In experiments on NdSF (P4/nmm), the volume is 17.88 Å³/atom (diffraction).
Q: What does r²SCAN give for NdSF (space group P4/nmm)?
A: The average volume per atom is 18 Å3/atom.

In the lab, VMg2BiO6 (Cmcm) shows a density of 5.093 g/cm³ (single crystal, calculated from X-ray cell, single-crystal X-ray diffraction).
Q: What does r2SCAN+rVV10 give for VMg2BiO6 (space group Cmcm)?
A: The D_calc is 5.14 g/cc, the energy relative to competing phases is 8 meV/atom and the cohesive energy is 5.34 eV per atom.